First-principles data

Compound	Space group	Theory	Remark	Calculated band gap [eV]	measured
monoclinic Na$_3$SmEr$_2$Te$_6$	C2/m	hybrid DFT (HSE06)	4f levels left out	1.77	-
orthorhombic CaZnOS (calcium zinc oxysulfide)	Cmc2$_1$	DFT (r2SCAN)	-	3.25	CaZnOS (P63mc): band gap = 4.27 eV (powder, diffuse reflectance)
monoclinic BaCu$_2$Se$_3$	P2$_1$/m	hybrid DFT (HSE06)	-	0.00	-
orthorhombic Na$_2$SbF$_5$ (sodium pentafluoroantimonate(III))	P2$_1$2$_1$2$_1$	hybrid DFT (HSE06)	-	6.24	-